[r2SCAN+D3(BJ)-ATM] Mg3ScGaO6 (#160): min. optical phonon freq. at Γ (imag. as negative) = 78.73 cm⁻¹, ⟨ε_∞⟩ = 3.325, zero-frequency electronic refractive index (directional average) = 1.823, birefringence Δn (n_e − n_o) = -0.060
[PET-OMat-S (machine-learned potential)] Ta2NbC2 (#15): bulk modulus B = 231 GPa
[AM05] BaCaAu2 (P4/mmm): atomic volume = 26.6 Å³ per atom
[OFR2] ruthenium tetraphosphide (RuP4) (#20): atomic volume = 15.5 Å³ per atom; vs observed: RuP4 (P-1): volume = 15.44 Å³/atom (diffraction)